crystal	space group	system	functional	remark	result	observed
VSiSb	P4/nmm	neutral Si on the Sb site, 24-atom cell, from the pure elements	GGA-PBEsol	-	E_form 0.05 eV	-
Ga2Al5N7	Imm2	-	DFT-LDA	doubtful: it includes the strain energy of another functional's geometry	formation energy per atom -1.49 eV atom⁻¹	-
SnSO	Imma	-	GGA-PBEsol	-	bulk modulus B 63 GPa	-
hafnium tritelluride	P21/m	-	HSE	-	electronic density of states near the Fermi level (within about 0.4 eV) 0.219 states/eV per atom	-
In2AlN2P	Pm	As at the P position (next to 4 In), 1 in 4	HSE	-	electronic density of states near the Fermi level (within about 0.4 eV) 0.036 states/eV per atom	-
nickel(0001) surface	R-3m	12.0 Å film	PBEsol+DMFT	-	theoretical band gap 0.00 eV	bulk Ni (Fm-3m): band gap = 0 eV (a metal, no gap)
Sn2OFBr	Cmme	(110) surface, 7.7 Å film	HISS	doubtful: it includes the strain energy of another functional's geometry	specific surface energy 0.12 J m-2	-
Ta3Mo2	I4/mmm	neutral H interstitial, 25-atom cell, Mo-rich	r²SCAN	-	E_form -0.34 eV	-
Cu2GaAlTe4	I-42m	-	HSE	-	theoretical max. energy gap near EF 1.070 eV; theoretical highest occupied to lowest unoccupied eigenvalue gap 1.070 eV	Cu2GaAlTe4 (alloy, I-42d): band gap = 1.42 eV (nanostructure)
B1 scandium monoselenide	-	vanadium at the Sc position, 1 in 16	r²SCAN	-	electronic density of states near the Fermi level (within about 0.4 eV) 0.592 states/eV per atom; spin polarisation in the vicinity of the Fermi level 2.94 %; total spin magnetic moment of the cell 2.876 Bohr magnetons; largest on-site spin moment 2.619 Bohr magnetons	-
KAgF5(100) surface	C2/m	4.2 Å film	mBEEF	-	theoretical band gap 0.00 eV	-
Au2GaSb(110) surface	I-42d	9.6 Å film	HSE	-	theoretical band gap 0.00 eV	-